First-principles data

| Formula | Symmetry | Case | measured | Theory | Remark | E_form [eV atom⁻¹] |
|---|---|---|---|---|---|---|
| monoclinic In2Ga3AlP6 | Cm, No. 8 | - | - | PET-OMat-S (machine-learned potential) | - | -0.37 |
| orthorhombic Ag2AlGaSe4 | Ama2, No. 40 | - | - | r2SCAN | doubtful: it includes the strain energy of another functional's geometry | -0.55 |
| SrSiS2F2 | Pmn21 | - | - | LDA | doubtful: it includes the strain energy of another functional's geometry | -2.12 |
| Heusler Ni2MnSn | Fm-3m, No. 225 | - | formation enthalpy = -119 kJ/mol (give or take 0.03, by high-temperature direct reaction calorimetry) | PBE | - | -0.18 |
| W2MoReS8 | Pmm2 | - | - | LDA | doubtful: it includes the strain energy of another functional's geometry | -0.91 |
| In2GaNAs2 | P3m1 | - | - | PBEsol | - | -0.12 |
| hexagonal Ni3SnBi | P-6m2, No. 187 | - | - | MACE-MPA-0 (machine-learned potential) | - | 0.01 |
| rhombohedral Zn2SbBr | R-3m, No. 166 | - | - | r2SCAN | - | -0.21 |
| monoclinic YIn2GaN4 | Cm, No. 8 | - | - | LDA | doubtful: it includes the strain energy of another functional's geometry | -0.62 |
| rhombohedral NbTaC2 | R3m, No. 160 | - | - | PBEsol | - | -0.02 |
| trigonal InGa3Te4 | P3m1, No. 156 | - | - | LDA | - | -0.29 |
| monoclinic LaPd3N2I2 | Cc, No. 9 | - | - | BLYP | - | -0.32 |
| tetragonal Na3TaO8 | I-42m, No. 121 | - | - | PBE | doubtful: it includes the strain energy of another functional's geometry | -1.35 |
| rhombohedral Ag2MgC2O6 | R-3, No. 148 | - | - | PBEsol | - | -1.36 |
| InAlN2 | Cm | Cm order with 54% unlike pairs | - | PBE+D3 | doubtful: it includes the strain energy of another functional's geometry | -0.66 |
| hexagonal TiNbAlC | P-6m2, No. 187 | - | - | PBEsol | - | -0.70 |